1. Y4Se3SCl4 in Fmm2, #42, sheared by +2.25% between the [100] and [001] axes: HSE06+D3(BJ) (remark: without LO-TO splitting) highest-frequency Γ mode without LO–TO splitting 291 cm^-1
2. Sc2HfIr2 in P-3m1, #164: vdW-DF3-opt2 volume per atom 19 Å^3/atom
3. CaMgSe2 in Cmcm, #63: SevenNet-0+D3(BJ) (machine-learned potential) highest zone-center phonon frequency of the computed cell 293.4 cm^-1
4. TaGaOCl4 in C2, #5: vdW-DF2 ΔHf -1.8 eV per atom
5. γ-TaNO, uniaxial strain ∥ [001]: -4.5%, transverse dimensions constant: PBEsol (remark: without LO-TO splitting) highest-frequency Γ mode without LO–TO splitting 1001 cm^-1; vs expt.: unstrained TaNO (P21/c): highest zone-centre phonon = 835 cm⁻¹ (powder, Raman at ambient conditions)
6. ZrSi3C4 in R3m, #160, at the lattice parameters of TiSi3C4: GFN1-xTB (tight binding) theoretical bandgap energy 1.2 eV
7. monoclinic fergusonite lutetium niobate, biaxial ε∥ = -1%, (001) plane: r2SCAN strain energy Es 1.730 meV atom⁻¹, average in-plane stress (σxx + σyy)/2 (tensile > 0) -2.350 GPa
8. Pt5Mg in P4/mmm, #123, at the lattice parameters of Pt5Ag: MACE-MPA-0 (machine-learned potential) (remark: without LO-TO splitting) highest-frequency Γ mode without LO–TO splitting 261 cm^-1